{"formula": "Ga2MnO6Pb", "sg": "R-3, #148", "case": "at p = 3 GPa", "xc": "HSE", "largest on-site spin moment [Bohr magnetons]": 2.975}
{"formula": "Y2GaAlO6", "sg": "P-6m2", "xc": "mBJ", "direction-averaged hole mass m_h (harmonic mean) [m_e]": 1.454}
{"formula": "orthorhombic GeS", "case": "+2% [001] uniaxial strain", "xc": "GLLB-SC", "theoretical direct band gap [eV]": 2.079, "observed": "unstrained GeS (Pnma): smallest direct gap = 1.7 eV (single crystal, 20 K, photoreflectance)"}
{"formula": "Fe2P-type Pt2Ge", "sg": "P-62m", "case": "+0.75% uniaxial strain along [1-100]", "xc": "GGA-PBEsol", "lattice parameter a [angstrom]": 6.816, "unit-cell parameter c [angstrom]": 3.423, "density [g cm⁻³]": 16.83, "mean nearest-neighbor separation [angstrom]": 2.488, "shortest Pt–neighbor distance in the first coordination shell [angstrom]": 2.436, "first-shell Pt bond distance (max.) [angstrom]": 2.880, "observed": "unstrained Pt2Ge (Fe2P type, P-62m): a = 6.68, c = 3.53 Å"}
{"formula": "BrIK2", "sg": "P4/mmm, #123", "xc": "SevenNet-0 (machine-learned potential)", "lowest optical phonon frequency at Γ (imaginary shown as negative) [cm⁻¹]": 30.66}
{"formula": "Tl2HgBiF6", "sg": "Fm-3m", "xc": "GGA-PBEsol", "density [g cm⁻³]": 7.536, "mean nearest-neighbor separation [angstrom]": 2.474, "lattice parameter a [angstrom]": 9.367, "mean distance between the thallium site and the 12 closest atoms [angstrom]": 3.313}
{"formula": "Cd2TeSe", "sg": "P-4m2", "case": "-4.5% biaxial strain in the (001) plane, other dimensions held", "xc": "GGA-PBE", "lowest optical phonon frequency at Γ (imaginary shown as negative) [cm⁻¹]": 22.62}
{"formula": "CdS3Se3Zn5", "sg": "Cm, #8", "case": "-1% biaxial strain parallel to (001)", "xc": "GGA-PBEsol", "atomic volume [A^3/atom]": 21}